Compound & Space group & Method & Remark & Result & observed \\
\hline
Au3Cu3Sn2 & Pm, monoclinic & PET-OMat-S (machine-learned potential) & - & G_H 13.96 GPa; Hill Young's modulus E_H 39.83 GPa & - \\
Mg2Co & P6222, hexagonal & MACE-MPA-0 (machine-learned potential) & - & G_H 24.19 GPa; Hill Young's modulus E_H 64.52 GPa; c11 106.2 GPa; c12 51.19 GPa; c13 37.61 GPa; c33 116.1 GPa & - \\
HfFeCoNi & P4mm, tetragonal & MACE-MPA-0 (machine-learned potential) & - & G_H 44.60 GPa; Hill Young's modulus E_H 121.7 GPa; polycrystalline Poisson's ratio ν (Hill average) 0.365 & - \\
InN & P63/mmc & PET-OMAD-S (machine-learned potential) & - & G_H 42.82 GPa; Hill Young's modulus E_H 118.0 GPa; energy relative to wurtzite 333.0 meV atom⁻¹; polycrystalline Poisson's ratio ν (Hill average) 0.379 & - \\
KBeSb & P63/mmc, hexagonal & PET-MAD-S 1.6 (machine-learned potential) & - & G_H 25.09 GPa; Hill Young's modulus E_H 59.95 GPa; polycrystalline Poisson's ratio ν (Hill average) 0.195; longitudinal sound velocity v_l (polycrystalline) 4.422 km/s; v_t (polycrystal) 2.723 km/s; Debye temperature derived from elastic moduli 295.3 K & - \\
ordered Sn0.5Si0.5O2 & P21, monoclinic & SevenNet-0 (machine-learned potential) & - & G_H 15.33 GPa; Hill Young's modulus E_H 36.52 GPa; polycrystalline Poisson's ratio ν (Hill average) 0.191; longitudinal sound velocity v_l (polycrystalline) 3.549 km/s; v_t (polycrystal) 2.194 km/s; Debye temperature derived from elastic moduli 273.3 K & - \\
rock-salt GeTe & - & PBEsol & - & G_H 46.21 GPa; Hill Young's modulus E_H 108.8 GPa; c11 174.9 GPa; c12 -2.97 GPa; c44 28.86 GPa & GeTe (R3m): shear modulus = 20 GPa (resonant ultrasound spectroscopy at room temperature); GeTe (rhombohedral, R3m): Young's modulus = 58.5 GPa (ceramic, 300 K, derived from ultrasonic sound velocities) \\
ZnHgSSe & R3m & Stillinger-Weber (force field) & - & G_H 28.27 GPa; Hill Young's modulus E_H 74.82 GPa; c11 110.9 GPa; c12 51.19 GPa; c13 48.55 GPa; c33 117.2 GPa & - \\
fluorite-type PtSn2 & Fm-3m, cubic & MACE-MPA-0 (machine-learned potential) & - & G_H 23.66 GPa; Hill Young's modulus E_H 64.86 GPa; c11 132.1 GPa; c12 59.40 GPa; c44 17.63 GPa & - \\
Au5Cu3Sn8 & P2/m, monoclinic & PET-MAD-S 1.6 (machine-learned potential) & - & G_H 24.62 GPa; Hill Young's modulus E_H 67.09 GPa; polycrystalline Poisson's ratio ν (Hill average) 0.363; longitudinal sound velocity v_l (polycrystalline) 3.322 km/s; v_t (polycrystal) 1.542 km/s; Debye temperature derived from elastic moduli 186.5 K & - \\
InSc2BN4 & Cm, monoclinic & SevenNet-0 (machine-learned potential) & - & G_H 26.64 GPa; Hill Young's modulus E_H 71.14 GPa & - \\
Cs2PbZnBr6 & I4/m & PET-OMat-S+D3(BJ) (machine-learned potential) & - & G_H 7.18 GPa; Hill Young's modulus E_H 19.64 GPa; c11 33.27 GPa; c12 16.32 GPa; c13 22.33 GPa; c33 36.99 GPa & - \\
HfGeO4 & P21212, orthorhombic & MACE-MPA-0+D3(BJ) (machine-learned potential) & - & G_H 78.76 GPa; Hill Young's modulus E_H 207.4 GPa; polycrystalline Poisson's ratio ν (Hill average) 0.317; longitudinal sound velocity v_l (polycrystalline) 6.013 km/s; v_t (polycrystal) 3.114 km/s; Debye temperature derived from elastic moduli 470.4 K & - \\
α-Sn & - & GFN1-xTB (tight binding) & - & G_H 17.63 GPa; Hill Young's modulus E_H 48.09 GPa; c11 74.49 GPa; c12 50.92 GPa; c44 23.10 GPa; polycrystalline Poisson's ratio ν (Hill average) 0.364 & C11 = 69 GPa (cubic, single crystal), C12 = 29.3 GPa (inelastic neutron scattering), C44 = 36.2 GPa (gray tin); Sn (I41/amd): Young's modulus = 45 GPa (293 K); Sn (tetragonal, I41/amd): shear modulus = 18 GPa (298 K), Poisson's ratio = 0.33 (298 K) \\
Ba4TiSnO8 & C2/m, monoclinic & SevenNet-0 (machine-learned potential) & - & G_H 49.34 GPa; Hill Young's modulus E_H 126.0 GPa; polycrystalline Poisson's ratio ν (Hill average) 0.276; longitudinal sound velocity v_l (polycrystalline) 5.121 km/s; v_t (polycrystal) 2.846 km/s; Debye temperature derived from elastic moduli 371.2 K & - \\
RuCuAl & I4mm, tetragonal & PET-OMAD-S (machine-learned potential) & - & G_H 56.46 GPa; Hill Young's modulus E_H 153.6 GPa; c11 203.2 GPa; c12 174.6 GPa; c13 166.8 GPa; c33 225.8 GPa & - \\
CuCd2GaSe4 & Cm, monoclinic & MACE-MPA-0 (machine-learned potential) & - & G_H 15.29 GPa; Hill Young's modulus E_H 41.08 GPa; polycrystalline Poisson's ratio ν (Hill average) 0.344; longitudinal sound velocity v_l (polycrystalline) 3.481 km/s; v_t (polycrystal) 1.699 km/s; Debye temperature derived from elastic moduli 190.8 K & - \\
PdFeTe2Se2 & P2/m, monoclinic & PET-OMat-S (machine-learned potential) & doubtful: it relaxed to a cell whose proportions differ from the given one's by over 8% & G_H 13.47 GPa; Hill Young's modulus E_H 35.73 GPa & - \\
In2GaP3 & I-4m2, tetragonal & PBE & - & G_H 36.10 GPa; Hill Young's modulus E_H 91.18 GPa; c11 118.5 GPa; c12 24.69 GPa; c13 47.99 GPa & - \\
CdI2 & R-3m & rev-vdW-DF2 & - & G_H 8.66 GPa; Hill Young's modulus E_H 22.17 GPa; c11 41.10 GPa; c12 14.51 GPa; c13 7.78 GPa & CdI2 (CdI2 type, P-3m1): shear modulus = 8.51 GPa (298 K, Hill average from single-crystal constants, Brillouin scattering) \\
CdSnAs2 & P-4m2, tetragonal & r²SCAN+D3(BJ) & - & G_H 24.91 GPa; Hill Young's modulus E_H 65.47 GPa; ΔE (vs. I-42d phase) 25.57 meV atom⁻¹; polycrystalline Poisson's ratio ν (Hill average) 0.314; longitudinal sound velocity v_l (polycrystalline) 4.027 km/s; v_t (polycrystal) 2.096 km/s & CdSnAs2 (I-42d): Young's modulus = 75.3 GPa, transverse speed of sound = 2.06 km/s \\
Y2GeHfO7 & Cm, monoclinic & PBE & - & G_H 40.50 GPa; Hill Young's modulus E_H 108.5 GPa; polycrystalline Poisson's ratio ν (Hill average) 0.340; longitudinal sound velocity v_l (polycrystalline) 5.625 km/s; v_t (polycrystal) 2.770 km/s & - \\
Ge3As4 & P63, hexagonal & SevenNet-0 (machine-learned potential) & - & G_H 4.08 GPa; Hill Young's modulus E_H 11.85 GPa; ΔE (vs. P63/m phase) -11.02 meV atom⁻¹; polycrystalline Poisson's ratio ν (Hill average) 0.453; longitudinal sound velocity v_l (polycrystalline) 3.291 km/s; v_t (polycrystal) 0.963 km/s & - \\
W3ZrN4 & P3m1, trigonal & PET-OMat-S (machine-learned potential) & - & G_H 44.17 GPa; Hill Young's modulus E_H 124.9 GPa; c11 268.6 GPa; c12 188.4 GPa; c13 220.2 GPa; c33 485.5 GPa & - \\
rock-salt AlN & - & PBEsol & - & G_H 228.4 GPa; Hill Young's modulus E_H 531.6 GPa; c11 455.8 GPa; c12 167.3 GPa; c44 310.9 GPa & AlN (P63mc): shear modulus = 130 GPa; AlN (hexagonal, P63mc): Young's modulus = 308 GPa (ceramic) \\
CdIn2S4 & Fd-3m & PBEsol & - & G_H 23.33 GPa; Hill Young's modulus E_H 63.21 GPa; c11 88.49 GPa; c12 64.49 GPa; c44 36.33 GPa & C11 = 121.5 GPa (spinel, 300 K, Brillouin scattering), C12 = 24.6 GPa (spinel, 300 K, Brillouin scattering), C44 = 25.7 GPa (spinel, 300 K, Brillouin scattering) \\
Pd3Cd3As2 & Pm, monoclinic & PET-OMAD-S (machine-learned potential) & doubtful: it relaxed to a cell whose proportions differ from the given one's by over 8% & G_H 16.59 GPa; Hill Young's modulus E_H 47.11 GPa & - \\
CdCo2O3 & I-4m2, tetragonal & PET-OMat-S (machine-learned potential) & not the ground state & G_H 26.18 GPa; Hill Young's modulus E_H 72.97 GPa; c11 169.9 GPa; c12 77.60 GPa; c13 104.8 GPa; c33 122.5 GPa & - \\
Be2BiI & P3m1, trigonal & PBE+D3(BJ) & doubtful & G_H 13.03 GPa; Hill Young's modulus E_H 32.93 GPa; c11 68.30 GPa; c12 49.05 GPa; c13 -1.23 GPa; c33 27.08 GPa & - \\
HfSi7C8 & Pm, monoclinic & PET-OMAD-S (machine-learned potential) & - & G_H 118.8 GPa; Hill Young's modulus E_H 297.2 GPa; polycrystalline Poisson's ratio ν (Hill average) 0.250; longitudinal sound velocity v_l (polycrystalline) 8.965 km/s; v_t (polycrystal) 5.173 km/s; Debye temperature derived from elastic moduli 768.6 K & - \\
elpasolite Cs2KGaF6 & - & PET-OMAD-S (machine-learned potential) & - & G_H 18.47 GPa; Hill Young's modulus E_H 47.55 GPa; c11 70.98 GPa; c12 20.35 GPa; c44 14.93 GPa; polycrystalline Poisson's ratio ν (Hill average) 0.287 & - \\
In3AsSb2 & I-4m2, tetragonal & PBE+D3 & doubtful & G_H 20.41 GPa; Hill Young's modulus E_H 53.04 GPa; c11 75.84 GPa; c12 21.82 GPa; c13 34.90 GPa; c33 61.42 GPa & - \\